First-principles data

stishovite (SiO2) (P42/mnm), N substituting for O, under +1% of biaxial strain in the (001) plane, 1 in 16 | HSE06@PBE | calculated widest gap near the Fermi level 3.910 eV | calculated gap between filled and empty levels 2.741 eV | net spin moment of the cell 1 μB | largest spin moment on one atom 0.287 μB [measured: undoped SiO2 (P42/mnm): optical gap = 8.75 eV (single crystal, 290 K, optical absorption threshold)]
GaAl5As6 (Pmm2) | HSE | calculated widest gap near the Fermi level 2.113 eV | calculated gap between filled and empty levels 2.113 eV
2H-gallium antimonide(10-10) surface, d_slab = 7.6 Å | GGA-PBE | calculated band gap 0.54 eV [measured: GaSb (P63mc): band gap = 0.84 eV (nanostructure, monochromated valence EELS onset)]
PdAuSn8 (C222), (010) surface, 11.5 Å film | optB88-vdW (remark: doubtful: it includes the strain energy of another functional's geometry) | surface energy 0.53 J/m2
Zr2Ti2NbN5 (C2/m), (100) surface, 9.1 Å film | PET-MAD-S 1.6 (machine-learned potential) | surface energy 2.79 J/m2
VNiSi(110) surface (F-43m), d_slab = 7.8 Å | GGA-PBE | density of states within about 0.2 eV of the Fermi level 0.611 states/eV per atom
InGa2PSb2 (Imm2), neutral Sb on the Ga site (next to 2 P and 2 Sb), 30-site supercell, all Δμ = 0 relative to the elemental phases | PBE+D3(BJ) (remark: doubtful: it includes the strain energy of another functional's geometry) | formation energy 1.23 eV
CsCl-type SiCo(110) surface (Pm-3m), d_slab = 17.7 Å | GGA-PBE | mean distance to the nearest neighbour 2.368 Å | distance between the film's outermost nuclei 15.95 Å | shortest distance between two atoms 2.288 Å